Calculated properties

With r²SCAN+U, we obtain for ilmenite-type NiMnO₃ (space group R-3) a bulk elastic modulus of 206 GPa.
With r2SCAN, we obtain for bismuth zirconium oxide (BiZr₂O₂) (space group I4/mmm) a ρ_calc of 8.63 g/cm^3, an energy relative to competing phases of 67 meV per atom, a cohesive energy (E_coh) of 6.24 eV per atom and a DOS at the Fermi level of 0.30 per eV per atom.
Calculations on a Sc₄SiS₂(023) slab (space group Cmcm) with r2SCAN yield an E_surf of 1.10 J/m².
With r²SCAN+rVV10, we obtain for cesium carbide (Cs₅C₆) (space group C222₁) a ρ_calc of 2.54 g/cm^3, an energy relative to competing phases of 66 meV per atom, a cohesive energy (E_coh) of 4.55 eV per atom and a DOS at the Fermi level of 0.57 per eV per atom.
With HSE06, we obtain for yttrium bismuth tungsten nitride (YBiW₂N₆) (space group R3) a theoretical minimum vertical gap between the valence and conduction bands of 2.43 eV, a theoretical fundamental gap including spin–orbit effects of 1.83 eV, a ρ_calc of 9.94 g/cm^3 and an energy relative to competing phases of 262 meV per atom.
Calculations on BiZn3O3F5 (space group P21/m) with G0W0@r²SCAN yield a theoretical fundamental band gap from G₀W₀ of 2.48 eV.
With r2SCAN, we obtain for YAlB₂O₆ (space group C2/c) a bulk elastic modulus of 225 GPa.
Calculations on the (001) surface of Hf9Ti3Os8Pd8 (space group C2/m) with r2SCAN yield a WF of 4.80 eV.
Calculations on a (11-2) slab of strontium yttrium protactinium oxide (Sr₂YPaO₆) (space group P2₁/c) with r2SCAN yield an E_surf of 1.16 J/m².
With HSE06, we obtain for CaTiSiO₅ (space group C2/c) an atomic volume of 11.5 Å³ per atom. In experiments on it, the volume is 11.49 Å³/atom (diffraction).
With r2SCAN, we obtain for GeIr2O6 (space group Pmma) a bulk elastic modulus of 284 GPa.
Calculations on lead zinc niobium oxide (Pb₃ZnNb₂O₉) (space group Cm) with the study of doping limits (r²SCAN, against HSE06's band edges) yield an n-type Fermi-level pinning position below the conduction band edge of 1.05 eV and a p-type Fermi level limit above E_v of 1.39 eV.
With r²SCAN+U, we obtain for Rb2CoTe3O12 (space group P-1) a bulk elastic modulus of 58 GPa.
With r2SCAN, we obtain for BaPdBN (space group P4/nmm) a specific surface energy of the easiest face in its most favourable termination of 0.35 J/m² and a work function of the most stable termination of the lowest-energy surface of 1.72 eV.
Calculations on lithium hafnium oxide (Li₂HfO₃) (space group C2/c) with HSE06 yield an atomic volume of 10.0 Å³ per atom.
Calculations on KSiB₅ (space group P4mm) with r²SCAN+rVV10 yield a total magnetic moment per atom of 0.00 μB per atom.
Calculations on Ga₅O₆N (space group C2/m) with r²SCAN+rVV10 yield a theoretical minimum vertical gap between the valence and conduction bands of 2.56 eV.
Calculations on a (101) slab of ScMnCo intermetallic (space group Imma) with r2SCAN yield a WF of 3.18 eV.
With r2SCAN, we obtain for LaY7O12 (space group C2/c) a ΔH_f of -3.83 eV per atom.
Calculations on Li₃As₄O₁₂ (space group P-1) with r²SCAN+rVV10 yield a ρ_calc of 4.66 g/cm^3, an energy relative to competing phases of 90 meV per atom and a cohesive energy (E_coh) of 4.24 eV per atom.
With r2SCAN, we obtain for NaGdCd₁₀O₈S₄ (space group P1) an atomic volume of 19.0 Å³ per atom.
Calculations on FePt2Be (space group P4/mmm) with r2SCAN yield a ρ_calc of 14.96 g/cm^3, an energy relative to competing phases of -2 meV per atom, a cohesive energy (E_coh) of 5.52 eV per atom and a DOS at the Fermi level of 0.34 per eV per atom.
Calculations on CoPt₄Ga₂ intermetallic (space group Ibam) with r2SCAN yield a ΔH_f of -0.40 eV per atom.
With band alignment (HSE06, as a correction to r²SCAN), we obtain for a (001) slab of Lu₂AgO₃(OH) (space group P2₁/m) (against: InP) a ΔE_c relative to InP (HSE06) of 2.52 eV, a valence-band discontinuity ΔE_v seen by holes from InP (HSE06 hybrid functional) of 0.23 eV and a lower of the HSE06 electron and hole injection barriers from InP of 0.23 eV.
Calculations on MnBrCl (space group Pmmn) with r²SCAN+rVV10 yield a ρ_calc of 3.42 g/cm^3, an energy relative to competing phases of 76 meV per atom and a cohesive energy (E_coh) of 3.45 eV per atom.
Calculations on lanthanum chromium thorium nitride (La₁₁Cr₄ThN₂₀) (space group Cm) with r2SCAN yield an atomic volume of 14.7 Å³ per atom.
With G0W0@r²SCAN, we obtain for CF (space group P6₃mc) a minimum vertical band gap from one-shot GW with spin-orbit coupling of 6.41 eV and a theoretical E_g,dir − E_g (G0W0+SOC) of 0.00 eV.
With r2SCAN, we obtain for hafnium niobium tungsten carbide (Hf₂NbWC₄) (space group Pmmn) a shear modulus G of 188 GPa and a modulus of elasticity in tension of 466 GPa.
With r2SCAN, we obtain for Ba2La5As3S4 (space group I4/mmm) a specific surface energy of the easiest face in its most favourable termination of 0.34 J/m² and a work function of the most stable termination of the lowest-energy surface of 1.21 eV.
Calculations on Zr2Sn2SbTe (space group P4/nmm) with r²SCAN+rVV10 yield a ρ_calc of 7.73 g/cm^3, a cohesive energy (E_coh) of 4.75 eV per atom and a DOS at the Fermi level of 0.211 per eV per atom.
With r²SCAN+D4, we obtain for BiAsO4 (space group P21/m) a total magnetic moment per atom of 0.00 μB per atom.
With r2SCAN, we obtain for Ga27As26N (space group P1) a hydrogenic donor binding energy of 3.7 meV, a hydrogenic donor radius of 138.5 Å and a static relative permittivity ε_r screening a point charge of 14.1.